How well do first-principles methods describe AgLuO2 (R-3m)?

### Lattice constant c
| source | value | notes |
|---|---|---|
| measured | 18.588 Å | powder XRD |
| DFT (PBE) | 16.97 Å | calculated |

### Lattice constant a
| source | value | notes |
|---|---|---|
| measured | 3.409 Å | powder XRD |
| DFT (PBE) | 3.41 Å | calculated |